DFT results

Crystal, Symmetry, Method, Remark, Maximum zone-center phonon frequency (no LO-TO splitting) [1/cm], lab value
trigonal Mn3O(CN2)2, P-3m1, PBE+U, without LO-TO splitting, 2189, -
Rb2TeSe4, C2/m, r2SCAN+rVV10, without LO-TO splitting, 256, -
monoclinic Sr(OH)2·H2O, Pc, r2SCAN+rVV10, without LO-TO splitting, 3742, -
monoclinic (C2H8N)2(Br2)Br2, C2/m, r2SCAN+rVV10, without LO-TO splitting, 3155, -
orthorhombic Na3ZnO(PO4), Pna21, r2SCAN meta-GGA, without LO-TO splitting, 1084, -
monoclinic Ba2BC2N2(CN), Cm, r2SCAN meta-GGA, without LO-TO splitting, 2121, -
monoclinic NaCu3S2, C2/m, r2SCAN+rVV10, without LO-TO splitting, 331, -
La4O4Te3I4, P2, r2SCAN+rVV10, without LO-TO splitting, 519, -
monoclinic CsBiO2, P21/c, r2SCAN+rVV10, without LO-TO splitting, 606, -
monoclinic NaHP2O6, Cc, r2SCAN meta-GGA, without LO-TO splitting, 1620, -
orthorhombic AgNCl, Fddd, r2SCAN+rVV10, without LO-TO splitting, 2386, -
monoclinic KN3 (potassium azide), C2/m, r2SCAN meta-GGA, without LO-TO splitting, 2147, "KN3 (I4/mcm): highest zone-centre phonon = 2030 cm⁻¹ (powder, IR spectroscopy)"